Compound	Symmetry	Case	Functional	Remark	Result	lab value
ditantalum nitride (Ta2N)	P-3m1	randomly distributed O_N substitutional defects, N-site fraction 9%, overall site fraction 3.0/100	LDA on PBEsol geometries	-	density of states at the Fermi level 0.41 states/(eV atom)	-
amorphous Al2O3	-	reaction Al-O + CH3OH → Al-OCH3 + H-O of one molecule with one Al-O bond, at one 1.81 Å bond picked as typical, with the attacked Al bonded to 4 O, and the leaving O to 4 Al at angles of 105°, 106° and 109° to the bond	transition-state theory on r²SCAN+rVV10	not checked against measurements; a learned potential made the glass; other bonds change too; includes the molecule's move from another atom, where it may react more easily; a higher saddle may lie on the way; no tunnelling or back reaction	log10 of the prefactor in s⁻¹ (including the zero-point term, 25 °C) 14.3; log10 of the prefactor in s⁻¹ (including the zero-point term, 400 °C) 13.6; log10 of the prefactor in s⁻¹ (including the zero-point term, 900 °C) 13.4	-
Ag lattice-matched in-plane to an W(110) substrate	-	-	r²SCAN+rVV10	this method missed its lab check on wetting	energy per atom to add monolayer 1 from the unstrained bulk metal (negative if it wets) -0.32 eV; energy per atom to add monolayer 2 from the unstrained bulk metal -0.05 eV; energy per atom to add monolayer 3 from the unstrained bulk metal 0.03 eV; change in surface energy from the first monolayer, against the bulk metal -0.74 J/m²; binding energy per atom of the first monolayer against free atoms (positive if bound) 3.50 eV; energy per atom to bury the first monolayer under the substrate's top layer 1.94 eV	-
pentatungsten trisilicide (W5Si3)	I4/mcm	missing silicon atom	r2SCAN	not checked against measurements; a lower path may exist	migration volume (in the basal plane) 12.8 Å³; Vineyard attempt frequency (in the basal plane) 6.3 THz; magnitude of the saddle's imaginary frequency (in the basal plane) 6.3 THz	-
Cu2O(100) with 5.6×10¹⁴ cm⁻² bridging OH (copper native oxide model)	-	HfCl4 adsorbed on a full inhibitor layer of ethanol (bound by EtOH + OH* → C2H5O* + H2O; 5.6 per nm²), less one molecule per cell,, lateral cell area 1.43 nm², under 10 Pa of gas	transition-state theory on optB88-vdW//r²SCAN+rVV10	not checked against measurements; with estimated vibrations	log10 of the equilibrium fractional coverage by the intact molecule, ignoring reactions (250 °C) -4.7	-
the aqueous reaction H2O + Ge(OH)2(SiH3)2 → Ge(OH)3(SiH3) + SiH4	-	undissociated molecules at 1 mol/L in pure water, no explicit solvent	ωB97M-V/C-PCM//B3LYP-D4	checked against only a few measurements	Gibbs energy of reaction at 25 °C -43.0 kJ/mol	-
wurtzite gallium nitride	-	barium-on-gallium substitution	HSE06	not checked against measurements	emission width at 300 K (electron capture at charge 0) 0.50 eV	-
La3Se4	I-43d	-	r2SCAN	without dispersion, so weakly bound layers or chains may lie too far apart	lattice constant a 9.107 Å	a = 9.048 Å (diffraction)
IrAl	Pm-3m	bound O–vacancy pair, with the vacancy on the Al site,, 4 Al and 1 Ir neighbouring O, after migration of one Ir from its own sublattice to that of Al, energy to create the vacancy included, O supplied by O2 gas, Al removed to a pure Al reservoir	RPBE on rescaled r²SCAN geometries	not checked against measurements; the real crystal is probably full of vacancies, unlike this ideal one	solution energy (without zero-point energy) 1.91 eV; solution energy (with zero-point energy from r2SCAN) 1.94 eV	-
c-silicon	-	interstitial tantalum, charge +2, spin 3/2, about Td symmetry, nucleus: Si with 4 Si at 2.34 to 2.44 Å and 1 Ta at 2.49 Å, 2.49 Å from the atom with the most spin, mean of 4 alike	DD-PBE0 on HSE06 geometries	sensitive to the k-mesh	net spin on the atom (in its Voronoi cell) 0.079 electrons	-
TiN (100), bare	-	reaction [C2H6N]* + Ru(PhEt)(Et-chd) → [C2H6N]Ru(PhEt)* + Et-chd (Ru(PhEt)(Et-chd) = (1-ethyl-1,4-cyclohexadiene)(ethylbenzene)ruthenium) at a full inhibitor layer of bis(dimethylamino)dimethylsilane (bound by SiMe2(NMe2)2 → SiC4H12N* + C2H6N*; 1.1 per nm²), lateral cell area 1.78 nm², under 10 Pa of gas	transition-state theory on rev-vdW-DF2//r²SCAN+rVV10	not checked against measurements; a spectator ligand has slipped on or left its metal; from a constrained structure, not a true saddle; its electronic state is in doubt; with estimated vibrations	log10 of the net rate per site in s⁻¹, ignoring competing reactions (150 °C) -31.2; log10 of the net rate per site in s⁻¹, ignoring competing reactions (250 °C) -25.5; log10 of the net rate per site in s⁻¹, ignoring competing reactions (350 °C) -21.6	-
bare m-HfO2(-111) surface	-	Si atom (in C3H9Si; bonded to 3 C, and to O of the surface) of the adsorbed product of the step SiMe3Cl → SiMe3* + Cl*, areal coverage of 0.76 per square nanometer	PBEsol ΔSCF on r²SCAN+rVV10 geometries	not checked against measurements; the product may have lower forms	core-level Si 2p3/2 binding-energy shift (relative to Si bonded to 3 C and Cl in gaseous SiMe3Cl) -1.14 eV	-
the gas-phase reaction LaCl2(OSiMe3) → LaCl2 + OSiMe3	-	-	r²SCAN-D4//PBE0-D3(BJ)	not checked against measurements	bond dissociation enthalpy at 298 K 539.3 kJ/mol	-
gaseous Ru(O2CH)3	-	name: tris(formato)ruthenium	ωB97M-V//ωB97X-D3(BJ)	-	Ru 4d share of the extra electron's orbital in the relaxed anion 90 %; O 2p share of the extra electron's orbital in the relaxed anion 7 %; root-mean-square radius of the extra electron's orbital in the relaxed anion 1.1 Å	-
low-cristobalite SiO2 (101) facet terminated by single silanols at 4.9/nm²	-	Zr atom (bonded to 4 I, and to O of the surface) of intact adsorbed ZrI4, areal coverage of 0.61 per square nanometer	r²SCAN on r²SCAN+rVV10 geometries	-	Bader charge of Zr (ground state) 2.03 e; Bader charge of Zr (with the core hole, counting its charge) 1.77 e; adsorbate's gain of Bader electrons with the core hole (which overstates the charge transfer) 0.10	-
SiClF adsorbed on Ni-terminated δ-Ni2Si(100) (axes b < a < c)	-	-	r²SCAN+rVV10//rev-vdW-DF2	the same calculation in rev-vdW-DF2 missed its lab check	formation energy (against HF(g), SiH4(g), HCl(g) and H2(g)) -3.49 eV	-
MoOCl(NH2)⁺ → MoOCl⁺ + NH2 (gas phase)	-	-	ωB97M-V//ωB97X-D3(BJ)	not checked against measurements	dissociation energy at 0 K 3.83 eV	-
low-density amorphous structure of InGaZnO4 at 5.24 grams per cubic centimetre	-	Ga atom (neighbours O at 1.80, 1.86 and 1.88 Å; H at 1.65 Å; nearest metal Zn at 2.99 Å; 1.65 Å from the defect) at an O vacancy holding one H (charge +1; as H on metal; the missing O was bonded to 2 Ga and 1 Zn; nearest metals Ga at 1.7 Å, Ga at 1.8 Å, Zn at 3.4 Å, Ga at 3.9 Å and In at 3.9 Å)	r²SCAN ΔSCF	not checked against measurements; a learned potential made the glass; without the cell's charged background, about 0.2 eV higher per unit of positive charge	core-level Ga 2p binding-energy shift (relative to its element's mean in the defect-free film) 0.17 eV	-
Zr + Cl⁺ dissociation channel of gas-phase ZrCl⁺	-	-	ωB97M-V//ωB97X-D3(BJ)	not checked against measurements; an atom's spin-orbit lowering may be too small	dissociation energy at 0 K 11.10 eV	-
an isolated pair of neutral Sb and Bi atoms	-	lowest electronic state found, relative to the separate atoms	scalar-relativistic LDA	not checked against measurements	interaction energy (0.4 Å apart) 9066.9 eV; interaction energy (0.45 Å apart) 6377.7 eV; interaction energy (0.5 Å apart) 4644.7 eV; interaction energy (0.6 Å apart) 2619.4 eV; interaction energy (0.7 Å apart) 1526.2 eV; interaction energy (0.8 Å apart) 928.6 eV	-
amorphous In-Ga-Zn-O (In:Ga:Zn = 1:2:1)	-	Ga atom (bonded to 4 O; 3.77 Å from the defect) at an O vacancy (charge +2; the missing O was bonded to 2 Ga and 1 Zn; nearest metals Zn at 2.2 Å, Ga at 2.3 Å, Ga at 2.3 Å, Ga at 3.0 Å and Ga at 3.2 Å)	r2SCAN	not checked against measurements; a learned potential made the glass; without the cell's charged background, about 0.2 eV higher per unit of positive charge; with the core hole its sign may differ	initial-state Ga 1s binding-energy shift (relative to its element's mean in the defect-free film) -0.04 eV; initial-state Ga 1s binding-energy shift (relative to the same atom without the defect) 0.11 eV	-
ZrO2:Ga (Pca2₁, 6.25% cation-site substitution, 1.56% of O sites vacant for charge balance)	-	(001) film, 0% biaxial strain, Zr30Ga2O63 SQS cell, single domain, axis 1 = long axis, axis 3 ∥ P (fluorite reference)	PBEsol	not checked against measurements	elastic constant C44 66 GPa; elastic constant C55 58 GPa; elastic constant C66 94 GPa	-
aluminum arsenide (AlAs)	F-43m	slip by 1/6[11-2] on the (111) plane, glide set, ε_⊥ = −3% (tension positive), work against the corresponding fixed normal stress included	r2SCAN	not checked against measurements	unstable stacking fault energy (relaxed only along the normal) 1463 mJ/m²; fraction of the slip at the energy's maximum (relaxed only along the normal) 0.5; greatest restoring stress (relaxed only along the normal) 20.50 GPa; fault energy after the whole slip (relaxed only along the normal) 40.2 mJ/m²	-
the gas-phase dissociative ionization e⁻ + COCl2 → ClCO⁺ + Cl + 2 e⁻	-	-	PBE0-D3(BJ)//ωB97X-D3(BJ)	not checked against measurements	thermochemical threshold energy at 0 K 11.74 eV	-
short-circuited TiN(111)/HfO2(001)/TiN(111) capacitor with a polar Pca2_1 film and Ti-terminated electrodes	-	6 cation planes thick, rock-salt TiN strained to fit the film, abrupt single-domain model, polarization counted from cubic fluorite, at the interface that the polarization points toward	r²SCAN+rVV10	not checked against measurements	distance from the film's outermost cations to the electrode's first plane 2.59 Å; buckling of the electrode's first plane 0.25 Å; Bader charge of the nearer half of the electrode 4.06 e/nm²; mean Bader charge of the film's outermost O -1.34 e; greatest height of the film's O beyond its outermost cations 1.38 Å	-
an isolated pair of neutral Sc and Te atoms	-	lowest electronic state found	scalar-relativistic r²SCAN	-	highest occupied orbital energy (0.25 Å apart) -3.06 eV; highest occupied orbital energy (0.3 Å apart) -4.63 eV; highest occupied orbital energy (0.35 Å apart) -5.04 eV; highest occupied orbital energy (0.4 Å apart) -4.65 eV; highest occupied orbital energy (0.45 Å apart) -4.23 eV; highest occupied orbital energy (0.5 Å apart) -4.46 eV	-
*MoO2(NH) → *MoO2 + *NH on β-Mo2N(001) (Mo/N-terminated)	-	-	RPBE//rev-vdW-DF2	-	activation barrier from the adsorbed reactant 1.04 eV	-
ZB indium phosphide	-	tellurium-on-phosphorus substitution, 1×10²⁰ cm⁻³ of defects in the +1 charge state, neglecting phonon-carrier scattering	r²SCAN + T-matrix and Boltzmann transport	this method missed its lab check on dopants that give free carriers; the defect's scattering is probably a little low	reduction of the lattice thermal conductivity at 300 K 60 %; added thermal resistivity at 300 K 24 m K/kW	-
HZO (HfZrO4)	Pc	zirconium–oxygen divacancy, polar orthorhombic phase, Hf and Zr in alternate (001) planes, charge -1, spin 1/2, on the O site with 1 Hf and 2 Zr at a mean 2.11 Å, about C1 symmetry, nucleus: Hf with 7 O at 2.04 to 2.26 Å, 2.09 Å from the atom with the most spin	r²SCAN on HSE06 geometries	this charge is never the stable one; the isotropic part lacks core polarization	isotropic ¹⁷⁷Hf hyperfine coupling a -21.8 MHz; axial ¹⁷⁷Hf hyperfine coupling b (A∥ = a + 2b) 0.52 MHz	-
isolated system of one neutral magnesium atom and one neutral silver atom	-	spin-polarized (unrestricted), lowest state found	scalar-relativistic r²SCAN	-	expectation value of S² (0.2 Å apart) 0.76; expectation value of S² (0.25 Å apart) 0.76; expectation value of S² (0.3 Å apart) 0.76; expectation value of S² (0.35 Å apart) 0.77; expectation value of S² (0.4 Å apart) 3.76; expectation value of S² (0.45 Å apart) 3.76	-
gaseous 4-MeC6H4NH2	-	name: 4-methylaniline	ωB97X-D3(BJ)	-	zero-point energy 3.967 eV	-
a C dangling bond (backed by three Si) with N in place of the C near the interface of SiO2 on the polar faces of 4H-SiC	-	1.0 Å into the 4H-SiC from interface 2, the C face, (000-1), of 4H-SiC against SiO2	HSE06	one site in one model; shallow levels aren't counted	stable charge across the gap of 4H-SiC 0.00 e	-